According to HSE06+D3(BJ), LiAsCO (space group Cmcm) has a compression modulus of 27 GPa.
According to r2SCAN meta-GGA, orthorhombic germania (GeO2) (space group Pna21) has a V/N of 15.4 Å³ per atom. In experiments on GeO2 (P42/mnm), the volume is 9.20 Å³/atom (diffraction).
At the r2SCAN meta-GGA level, monoclinic Ta2RuCN2 (space group Pm) shows a ΔH_f of -0.35 eV per atom.
According to PET-OMAD-S (machine-learned potential), Ba3GeN (space group Pm-3m) has a ΔH_f of -0.40 eV per atom.